Computed values

Crystal, Space group, Case, Method, Remark, Result, observed
SrHfO₃ (strontium hafnium oxide), R3̄c, "neutral V_O, relative to the pure elements, supercell of 30 atoms", r2SCAN, doubtful, defect formation energy 7.05 eV, -
Pr2BiO2, I4/mmm, "(101) surface, 3.8 Å film", PBEsol, doubtful, net magnetic moment μ 0.73 μB per atom, -
WP2, C2/m, "(110) surface, 8.7 Å film", PBEsol, -, N(E) within ~0.2 eV of EF 0.478 states/eV per atom, -
As₂Ga₃Sb, P4̄m2, "neutral V_Sb, relative to the pure elements, supercell of 24 atoms", r2SCAN, -, defect formation energy 2.92 eV, -
Ba₂Bi₂O₂Te₃, C2/m, -, DD-r2SCANH, -, theoretical widest band gap in the vicinity of the Fermi level 1.871 eV; theoretical gap between the highest occupied and lowest unoccupied levels 1.871 eV, -
AgAlY, P6̄2m, -, r2SCAN, -, N(E) within ~0.4 eV of EF 0.540 states/eV per atom, -
Ni₃PtSi₄, P2₁/m, "Sb_Si (next to 6 Ni and 2 Si), 1 in every 16 substituted", HISS, -, N(E) within ~0.4 eV of EF 0.208 states/eV per atom, -
U₃O₈ (uranous-uranic oxide), P3̄1m, -, r2SCAN, doubtful, theoretical energy gap 0.00 eV, "U3O8 (Amm2): band gap 1.89 eV (film, UV-vis spectroscopy)"
C₄Ge₂SiSn, I4̄, -, r2SCAN+D3(BJ), -, V/N 12.3 Å³/atom, -
NiAuIn4, P4/mmm, "(101) surface, 11.0 Å film", HSE12, -, work function 3.97 eV, -
As₃P₂SbSc₆, P1̄, "Si_As (site 1 of 2), 1 in every 9 substituted", PBEsol, -, N(E) within ~0.4 eV of EF 0.209 states/eV per atom, -
Al3Ga3P5As, P1, -, PET-OMAD-S (machine-learned potential), -, V/N 20.7 Å³/atom, -